First-principles data

Compound  Symmetry  Case  Theory  Remark  Result  expt.
AgAlTe2  I-42d  (101) surface  r²SCAN  -  surface energy 0.33 J/m²  -
Cd3Zn2TeSe4  #44  -  HSE06+D3  -  bulk modulus in HSE06 57 GPa; shear modulus in HSE06 19 GPa; Young's modulus in HSE06 52 GPa; mean sound speed 2.063 km/s; shear modulus of the softest plane and direction 11.0 GPa  -
Rb2AsS3  C2/m  -  r²SCAN  -  shear modulus 7 GPa; Young's modulus 17 GPa  -
SrCaP2  #189  -  derived from the RPA on formation and cohesion (on r2SCAN's orbitals)  -  heat of formation per weight by the RPA 2.472 kJ/g  -
Ba2Nb5O9  #123  -  r²SCAN  -  shear modulus 116 GPa; Young's modulus 289 GPa  -
AgTe5  #63  -  r2SCAN+rVV10  -  density 7.00 g/cm³; energy above competing phases 21 meV/atom; cohesive energy 2.59 eV/atom; states at Fermi level 0.53 per eV per atom  -
Sc2Mn3Cu9As7  #174  -  PBEsol+DMFT at 600 K with a fixed double counting  -  magnetic ions' share of the states at the poorer edge of the gap by DMFT, taken as 0 if there is no gap or a wide band sets it 0.00 %; mean lasting moment of the Mn atoms by DMFT 3.75 μB  -
LiFe3Ni12 (111) surface  #229  -  r²SCAN  -  work function 4.79 eV  -
eta-Ti4Cu2O  -  -  r²SCAN  -  energy of formation -0.97 eV per atom  -
Rb6MgBr8  #225  -  HSE06  -  calculated least direct gap 5.18 eV  -
ScCoSn  #62  -  PBEsol+DMFT at 600 K with a fixed double counting  -  magnetic ions' share of the states at the poorer edge of the gap by DMFT, taken as 0 if there is no gap or a wide band sets it 0.00 %  -
RbLiPbO3  P21/m  -  r2SCAN+rVV10  -  density 6.28 g/cm³; cohesive energy 3.78 eV/atom  -
Nb3Mn3C  #227  spin-unpolarized  r²SCAN  -  density 8.23 g/cm³; cohesive energy 5.33 eV/atom; states at Fermi level 1.196 per eV per atom  -
VMnB3 (010) surface  #63  -  r²SCAN  -  work function 3.52 eV  -
Ni7O8 (211) surface  #225  -  r²SCAN  -  ionization potential 5.12 eV  -
orthorhombic lanthanum ferrite  -  -  r2SCAN+U+rVV10  -  volume 12.1 Å³ per atom  volume 12.11 Å³/atom (diffraction)
B1 barium sulfide  -  -  r²SCAN  -  volume 33.2 Å³ per atom  volume 32.58 Å³/atom (diffraction)
MgRh2Si  #225  -  r²SCAN  -  net moment 0.00 μB per atom  -
ZnSO4  Pnma  -  r²SCAN  -  volume 11.4 Å³ per atom  volume 11.55 Å³/atom (diffraction)
V4SiTe4S4  #216  -  r²SCAN  the magnetic order is undecided  net moment 0.00 μB per atom  -
Na2SiP2  #72  -  r2SCAN+rVV10  -  volume 21.4 Å³ per atom  -
Sc4FeAl3  #123  -  PBEsol+DMFT at 600 K with a fixed double counting  -  magnetic ions' share of the states at the poorer edge of the gap by DMFT, taken as 0 if there is no gap or a wide band sets it 0.00 %; mean lasting moment of the Fe atoms by DMFT 0.28 μB  -
TbMgCo4  F-43m  (331) surface  r²SCAN  -  surface energy 1.72 J/m²  -
dysprosium orthogallate (DyGaO3)  #62  (001) surface  r2SCAN+U  -  surface energy 1.59 J/m²  -
Ti5Al2C3  R-3m  -  the RPA on the bulk modulus (on r2SCAN's orbitals)  -  bulk modulus by the RPA 156 GPa  -
SrNi2As4  #70  -  r²SCAN  -  shear modulus 22 GPa; Young's modulus 59 GPa  -
NaPd3H2  #65  -  r²SCAN  -  net moment 0.00 μB per atom  -
C6H4BO2Br  #15  -  r2SCAN+rVV10  -  density 2.06 g/cm³; energy above competing phases 245 meV/atom; cohesive energy 5.36 eV/atom  -
orthorhombic Ni4B3  -  -  r²SCAN  -  bulk modulus 277 GPa  -
Ag2CdSnSe2S2  #5  -  HSE06  -  calculated least direct gap 1.00 eV; calculated band gap with spin-orbit coupling 0.97 eV  -
β-Mg3As2  P-3m1  -  HSE06  -  calculated least direct gap 1.73 eV  Mg3As2 (cubic, Ia-3): band gap 2.6 eV
Tc4Co11Ge5  #166  -  r²SCAN  -  density 9.48 g/cm³; energy above competing phases 106 meV/atom; cohesive energy 4.80 eV/atom; states at Fermi level 0.33 per eV per atom  -